compound & symmetry & case & functional & result & measured \\
\hline
rhombohedral CaLaBiHfO$_{6}$ & R3 & - & r2SCAN meta-GGA & shear modulus G 49 GPa; Young's modulus E 130 GPa & - \\
PrGaO3 & R-3c & element: O, temperature: 1200, vacancies: 2 & PET-OMat corrected by r2SCAN+U, by classical dynamics & log₁₀ D*(O) (value or upper bound, 1200 K, 2% O vacancies, MD with a DFT-corrected MLIP) -6.22 cm²/s; log O-ion conductivity (or upper bound) at 1200 K with 2% O vacancies -0.63 log₁₀ of S/cm; activation energy for O diffusion with 2% O vacancies from MD with a DFT-corrected potential 0.46 eV & - \\
tetragonal ordered Ga$_{0.8}$Al$_{0.2}$N & I$\bar{4}$m2 & - & HSE06 hybrid DFT & calculated band gap E$_{g}$ 3.21 eV & Ga0.8Al0.2N (alloy, P63mc): band gap 3.81 eV (film, photoluminescence peak) \\
rhombohedral ordered In$_{0.5}$Ga$_{0.5}$Te & R3m & - & r2SCAN+rVV10 & ΔE$_{f}$ -0.40 eV atom⁻¹ & - \\
hexagonal Pt$_{6}$Pb$_{2}$Si & P$\bar{6}$2m & - & r2SCAN meta-GGA & incompressibility 129 GPa & - \\
ScNiP & Pnma & (100) surface, no spin & r2SCAN meta-GGA & surface energy γ 2.00 J m-2 & - \\
monoclinic K$_{3}$SnPo$_{3}$ & P2$_{1}$/c & - & r2SCAN+rVV10 & volume 41.8 Å³ per atom & - \\
hexagonal Sc$_{2}$Hf$_{14}$Ga$_{5}$C$_{10}$Br & P$\bar{6}$m2 & - & r2SCAN meta-GGA & ΔE$_{f}$ -0.95 eV atom⁻¹ & - \\
rhombohedral HfZr$_{2}$WC$_{4}$ & R$\bar{3}$m & (10$\bar{1}$4) face & r2SCAN meta-GGA & surface energy γ 2.45 J m-2 & - \\
Mg2Cd3Se5 & I-4m2 & - & r2SCAN+rVV10 & ΔE$_{f}$ -1.01 eV atom⁻¹ & - \\
monoclinic Ca$_{2}$SiS$_{4}$ (calcium thiosilicate) & P2$_{1}$/m & - & r2SCAN meta-GGA & net magnetic moment μ 0.00 μB/atom & - \\
CuNiO2 & C2/m & - & r2SCAN+U+rVV10 & shear modulus G 73 GPa; Young's modulus E 194 GPa & - \\
Cs5La6CuSe12 & P321 & - & r2SCAN+rVV10 & ΔE$_{f}$ -1.97 eV atom⁻¹ & - \\
Sc9Al4N6 & C2/m & - & r2SCAN meta-GGA & shear modulus G 96 GPa; Young's modulus E 234 GPa & - \\
tetragonal Cd$_{2}$SnS$_{4}$ & I$\bar{4}$ & - & HSE06+D3 & ΔE$_{f}$ -0.60 eV atom⁻¹ & - \\
tetragonal SrYNiGa$_{3}$ & I$\bar{4}$m2 & - & r2SCAN meta-GGA & volume 21.9 Å³ per atom & - \\